Within r2SCAN+rVV10, HgGa4Sb4Te (No. 160) is found to have a LTC in the direction of easiest heat flow at 300 K from the phonon Boltzmann equation at the r2SCAN level of 4.17 W/m·K. Within r²SCAN, TlSc4S3 (No. 194) is found to have a net magnetic moment μ of 0.00 μB/atom. KCd2Bi2 (P4/nmm) was studied in r2SCAN+rVV10, where its formation enthalpy equals -0.25 eV atom⁻¹. CrAl3 (No. 139) was studied in r2SCAN, with a core hole, where its average Al 2p3/2 core-electron binding energy (CEBE) in the core-hole approach equals 72.30 eV and its span of 2p3/2 XPS binding energies over all aluminum sites equals 0.13 eV. Within GGA-PBEsol, LiVAs (No. 129) is found to have a shear modulus of 38 GPa and a Young's modulus E of 96 GPa. Nowotny–Juza LiZnAs(110) surface was studied in r2SCAN+rVV10, where its surface energy equals 0.72 J/m^2. ScNb3C4 (No. 65) was studied in phonons alone in r2SCAN, at 300 K, where its electron mean free path λ at 300 K (r2SCAN, with any SOC correction) equals 4.6 nm and its phonon-limited electrical resistivity at 300 K equals 28.23 μΩ·cm. Within HSE06, Li2HfWO6 (No. 146) is found to have a lattice thermal conductivity (LTC) along the highest-LTC direction, HSE06-BTE, 300 K of 4.97 W/m·K. NiSeO4 (No. 63) was studied in HSE06, where its Λ at κ_cum/κ_L = 0.5 (HSE06 phonon BTE, 300 K) equals 27.4 nm and its τ_4ph⁻¹/τ_tot⁻¹ for heat-carrying phonons at T = 300 K (HSE06, Boltzmann equation) equals 6.0 %. orthorhombic GeS (gap: HSE06, wavelength: 589, thickness: 500) was studied in r2SCAN+rVV10 with independent particles and HSE06's gap, where absorption reaches 1 per μm (remark: 0.68 eV above the gap), where its absorption onset (α = 1 μm⁻¹) equals 2.37 eV. Within Meep, on r2SCAN with the gap of HSE06, Ge is found to have a wire-grid polarizer extinction ratio at 193 nm of 18.0 dB and a wire-grid transmittance T at λ = 193 nm of 40 %. La3Ag11 (No. 71) was studied in r2SCAN+rVV10, where its shear modulus equals 21 GPa and its Young's modulus E equals 59 GPa. Cd3BeTe4 (P-43m) was studied in AMSET without the carriers' screening of phonons (r2SCAN's bands fitted to HSE06's, with spin-orbit coupling), where its POP share of the total hole scattering rate at 600 K (pure crystal) equals 94 %, its AMSET p-type PF_best/PF_worst at 600 K and the optimal doping for the best axis equals 1.0, its peak thermoelectric power factor (PF) for holes along the most favorable axis calculated with AMSET at 600 K equals 12.4 μW/(cm K²), its AMSET-predicted p-type electrical conductivity at a carrier density of 10¹⁹ cm⁻³ and T = 600 K equals 27 S/cm and its hole drift mobility μ computed using AMSET at a carrier density of 10¹⁹ cm⁻³ and 600 K equals 17 cm²/(V s). Within perturbation theory (r2SCAN), WSe2 (No. 160) is found to have a high-frequency dielectric constant used as input to AMSET of 11.7. Within r²SCAN, β-Ta2H(111) surface (No. 21) is found to have a surface energy of 2.59 J/m^2. ordered Hf0.5Zr2.5Zn2 (No. 99) was studied in r²SCAN, where its shear modulus equals 47 GPa and its Young's modulus E equals 124 GPa. carlfriesite (CaTe3O8) was studied in Boltzmann equation in r2SCAN, where its relative coherence contribution to the lattice thermal conductivity at 300 K (BTE, r2SCAN) equals 9.53 %, its ratio of κ_L in the most conductive direction to that in the least conductive at 300 K (Boltzmann transport, r²SCAN) equals 2.17, its minimum over directions of the lattice thermal conductivity κ_l at 300 K from r2SCAN Boltzmann transport equals 2.67 W/m·K, its average phonon linewidth-to-frequency ratio at 300 K from the Boltzmann transport equation with r2SCAN equals 1.74 % and its mean phonon thermal conductivity at 300 K calculated with the r2SCAN functional equals 4.07 W/m·K. Sr2GaIrO6 (No. 12) was studied in r²SCAN, where its formation enthalpy equals -2.14 eV atom⁻¹. Mo (spin polarization neglected) was studied in r²SCAN, where its ρ equals 10.19 g/cm³, its cohesion energy equals 5.63 eV atom⁻¹ and its DOS at the Fermi level equals 0.553 per eV per atom. In the lab, Mo (A2, Im-3m) shows a cohesive energy of 157.3 kcal/mol (heat of sublimation at 298 K). In the lab, Mo (Im-3m) shows a density of 10240 kg/m³. Within Eliashberg theory (on r2SCAN's linear response, with PBEsol's spin-orbit correction), Hf2Ge (No. 140) is found to have an electronic heat capacity coefficient calculated with r2SCAN, after any correction for spin-orbit interaction of 3.96 mJ/(mol K²), an anisotropic Eliashberg T_c (r2SCAN, with any spin-orbit correction) of 0.0 K, an electron-phonon coupling constant λ of 0.29, an isotropic Eliashberg T_c of 0.0 K, an electron–phonon coupling constant times mean square phonon energy (r2SCAN, including any spin–orbit correction) of 76 meV² and a logarithmic moment ω_log of the Eliashberg spectral function at the r2SCAN level, after any spin-orbit correction of 14.4 meV. Ti3B4 (No. 71) was studied in G0W0@r2SCAN, where its G0W0 electron lifetime at 2 eV equals 8.4 fs, its electron inelastic mean free path λ at 2 eV in the G0W0 approximation equals 3.6 nm, its electron inelastic mean free path λ at 5 eV in the G0W0 approximation equals 0.48 nm, its inelastic lifetime τ of 2 eV holes in the G0W0 approximation equals 7.5 fs and its hole IMFP at 2 eV (G0W0) equals 2.2 nm. The (100) surface of MoZn7 (Fm-3m) was studied in r²SCAN, where its WF equals 4.33 eV. Dy2BC(20-1) surface (No. 12) was studied in r²SCAN, where its WF equals 3.48 eV. Within r²SCAN, Cu7Ag (No. 47) is found to have a bulk modulus K of 150 GPa. La2NF (No. 166) was studied in r²SCAN, where its bulk modulus K equals 91 GPa. Within GGA-PBEsol, beta-Si3N4 (P63/m) (temperature: 300) is found to have a phonon thermal conductivity κ_ph in the best heat-conducting direction at 300 K (Boltzmann transport, PBEsol functional) of 251.11 W/m·K, a directionally averaged isotopically pure lattice thermal conductivity κ_lat at 300 K from the Boltzmann transport equation with the PBEsol functional of 159.21 W/m·K, a four-phonon scattering fraction for heat-carrying phonons at 300 K (BTE, PBEsol) of 2.3 %, a phonon mean free path at 50% cumulative lattice thermal conductivity at 300 K (BTE, PBEsol) of 195.2 nm, an a-axis lattice thermal conductivity at 300 K (BTE, PBEsol) of 103.34 W/m·K and a lattice thermal conductivity along the b axis at 300 K from the Boltzmann transport equation with PBEsol of 103.34 W/m·K. In the lab, Si3N4 (P63/m) shows a thermal conductivity of 69 W/(m K) (in the basal plane, 300 K). Within r2SCAN+rVV10, ThSn2 (Cmcm) is found to have a principal plasma energy ratio ħω_p,mid/ħω_p,max of 0.99, a solar absorptance of a flat surface of 41 %, a light transmittance τ_v of a layer of thickness 10 nm under daylight illumination of 23 %, a plasmonic figure of merit −ε′/ε″ at 633 nm of 0.02, a reflectivity at 633 nm of 56 % and a ΔR between polarizations at 633 nm of 3 points. Within a device simulation on DFT inputs, CeHf7O16 (P1) (wavelength: 248, thickness: 2000, diameter: 80, bias: 5, gap: HSE06, bands: semilocal, electron mobility: 1) (remark: with an input set by hand) is found to have a photodiode electron mobility μ_n of 1.0 cm²/(V s). Within an independent-particle absorption spectrum (r2SCAN+U, shifted to HSE06's gap), CuZnW2O8 (No. 1) (gap: HSE06, wavelength: 589, thickness: 100) is found to have a theoretical absorption onset offset E_onset − E_g of 0.12 eV, a refractive index at a wavelength of 589 nm of 2.20 and a double refraction for 589 nm light of 0.195. Within r2SCAN+U, spiroffite (Mn2Te3O8) is found to have a net magnetic moment μ of 0.00 μB/atom. AgScSe2 (No. 164) was studied in r²SCAN, where its shear modulus equals 22 GPa and its Young's modulus E equals 59 GPa. Within r2SCAN's bands fitted to HSE06's (with spin-orbit coupling), Tl2BiSbTe4 (No. 10) is found to have a bandgap of the input band structure (HSE06 with SOC) of 0.09 eV.